First-principles data

VFeF6 (R-3), -2% biaxial strain in the (0001) plane
functional: DFT-HSE06
maximum site-projected spin moment: 4.275 μ_B
strain energy: 1.084 meV/atom
average in-plane normal stress (+ tensile, − compressive): -0.653 GPa

GdOF (R-3m, no. 166)
functional: DFT-HSE06
maximum site-projected spin moment: 6.937 μ_B

KGdTe2 (R-3m, no. 166)
functional: LDA+U
maximum site-projected spin moment: 6.897 μ_B

Mg3Mn3Se4Te2 (P3m1, no. 156)
functional: r2SCAN+rVV10
remark: not the ground state
maximum site-projected spin moment: 4.529 μ_B

CuCl3 (C2/m, no. 12), ε_[001] = -2.4%, uniaxial
functional: HISS
maximum site-projected spin moment: 0.826 μ_B

CaReBr5Cl (P1), on the lattice of CaMnBr5Cl
functional: r2SCAN+rVV10
maximum site-projected spin moment: 2.063 μ_B

Ba2NiN2 (Fmmm)
functional: optB88-vdW
maximum site-projected spin moment: 0.839 μ_B

Ba2LaRuO6 (P-1)
functional: DFT-PBEsol
remark: not the ground state
maximum site-projected spin moment: 1.666 μ_B
lab value: ordered moment 1.96 μB (powder, for Ru, neutron diffraction)

YMoO3 (Pnma, no. 62)
functional: DFT-r2SCAN
remark: not the ground state
maximum site-projected spin moment: 1.911 μ_B

LaOsH6 (R-3m, no. 166)
functional: HISS
remark: doubtful: the result may have an error that comes from the set-up or the analysis
maximum site-projected spin moment: 0.461 μ_B

BaSrFeTaO6 (F-43m, no. 216)
functional: LDA+U
remark: not the ground state
maximum site-projected spin moment: 4.176 μ_B

ScVO3 (R3c, no. 161)
functional: PBEsol+U
maximum site-projected spin moment: 1.887 μ_B

SrMoF6 (I4/m), -2% uniaxial strain along [110]
functional: DFT-HSE06
maximum site-projected spin moment: 1.735 μ_B

PbRuTeO6 (P312, no. 149)
functional: DFT (LDA)
maximum site-projected spin moment: 1.357 μ_B

CsNdS2 (P63/mmc, no. 194), under 2 GPa
functional: SOGGA
remark: doubtful: the run may have ended in a false, metastable or unconverged electronic or spin state
maximum site-projected spin moment: 2.873 μ_B

Ti2Cu3Ga (R-3m), on the lattice of Sc2Cu3Ga
functional: DFT-r2SCAN
remark: doubtful
maximum site-projected spin moment: 1.297 μ_B

SrTiF5 (C2/c, no. 15)
functional: AM05
maximum site-projected spin moment: 0.922 μ_B

VSCl (C2/m)
functional: r2SCAN+D3(BJ)
maximum site-projected spin moment: 1.831 μ_B

Ca5VO6 (C2/m), -1% uniaxial strain along [010]
functional: DFT-r2SCAN
remark: not the ground state
maximum site-projected spin moment: 2.407 μ_B
strain energy: 0.829 meV/atom
uniaxial stress σ (positive in tension): -2.047 GPa

ScSbFe2O6 (R3, no. 146)
functional: DFT-HSE06
remark: not the ground state
maximum site-projected spin moment: 3.729 μ_B

Sr2ScRuO6 (Fm-3m, no. 225), at the lattice parameters of Ba2ScRuO6
functional: DFT-HSE06
maximum site-projected spin moment: 1.861 μ_B
lab value: unstrained Sr2ScRuO6 (P21/c): ordered moment 1.97 μB (for Ru, 3 K, neutron powder diffraction)

Li3CeBi2 (P-3m1, no. 164), (10-10) in-plane biaxial strain of +1.5%
functional: DFT-PBEsol
maximum site-projected spin moment: 0.963 μ_B
strain energy: 2.586 meV/atom
average in-plane normal stress (+ tensile, − compressive): 1.170 GPa

Fr2Mn2BrCl5 (Amm2, no. 38)
functional: DFT-PBEsol
remark: not the ground state
maximum site-projected spin moment: 4.419 μ_B

NiGaF6 (R-3, no. 148)
functional: DFT-HSE06
remark: doubtful: a missing or small moment may come from starting with too little spin, or none
maximum site-projected spin moment: 0.927 μ_B